DFT (r2SCAN) predicts that sulvanite-type Cu3TaS4 has an atomic volume of 20.7 Å3/atom. DFT (r2SCAN) predicts that PbLuCuSe2S in Pnma has a formation enthalpy of -1.18 eV per atom. rev-vdW-DF2 predicts that Hg3GeF6 in R-3 has an atomic volume of 17.3 Å3/atom. DFT (r2SCAN) gives 2H-PbI2 in P-3m1 an atomic volume of 45.2 Å3/atom. Experimentally, it has a volume of 41.79 Å³/atom (diffraction).